KSnAs [P4̄3m, no. 215] by HSE06 => calculated band-gap energy 1.22 eV; vs lab value: KSnAs (P63mc): optical gap = 0.65 eV (from a Tauc plot for an indirect gap, at an unstated temperature, by diffuse reflectance)
LiTaWO6 [C2/m] by r2SCAN => calculated band-gap energy 2.43 eV
KCuZnF₆ [R3̄m, no. 166] by r2SCAN => calculated band-gap energy 1.01 eV
BeFeF₄ [Cmcm, no. 63] by r2SCAN+U => calculated band-gap energy 3.63 eV
Rb₂MnF₄ [I4/mmm, no. 139] by r2SCAN => calculated band-gap energy 3.17 eV
Y₈P₃I₈ [R3̄m, no. 166] by r2SCAN+rVV10 => calculated band-gap energy 0.00 eV
KPbO(BO₃) [P2₁/m, no. 11] by DD-r2SCANH with spin-orbit coupling => calculated band-gap energy 3.73 eV
monoclinic KClO₃ by HSE06 => calculated band-gap energy 7.06 eV; vs lab value: band gap = 8.0 eV (reflection and photoemission yield spectra)
GeF₂ [I4̄, no. 82] by HSE06 => calculated band-gap energy 4.43 eV
LuBiO3 [Cmc21] by r2SCANh => calculated band-gap energy 3.34 eV
Lu₃O₄Cl [Cm, no. 8] by HSE06 => calculated band-gap energy 5.31 eV
Sr(BF₄)F [P2₁, no. 4] by HSE06 => calculated band-gap energy 9.31 eV
YF3 [P31c] by r2SCAN0 => calculated band-gap energy 11.53 eV
TcMnAl₂ [Fm3̄m, no. 225] by r2SCAN => calculated band-gap energy 0.00 eV
BaBi₄Te₄Se₃ [P3̄m1, no. 164] by HSE06 => calculated band-gap energy 0.71 eV
Mg2BiI [P-3m1] by r2SCAN+rVV10 => calculated band-gap energy 1.17 eV
Ni₁₀Si₃O₁₆ [R3̄m, no. 166] by r2SCAN+U => calculated band-gap energy 3.24 eV
RbCdIn₂P₃ [P4₂/mmc, no. 131] by HSE06 => calculated band-gap energy 0.82 eV
La₂WO₆ [Ccce, no. 68] by PBE => calculated band-gap energy 3.29 eV
SrBe(CN2)2 [I-42d] by r2SCAN => calculated band-gap energy 4.64 eV
MgS₂O₇ [P2₁2₁2₁, no. 19], start: r²SCAN by GW (G0W0@r2SCAN) => calculated band-gap energy 9.81 eV
K₂(NH₃)H₂ [Amm2, no. 38] by PBE => calculated band-gap energy 3.25 eV
FeNiAs₂ [Pmma, no. 51] by r2SCAN => calculated band-gap energy 0.00 eV
SnRu₂TeS₂ [Pc, no. 7] by PBE => calculated band-gap energy 0.12 eV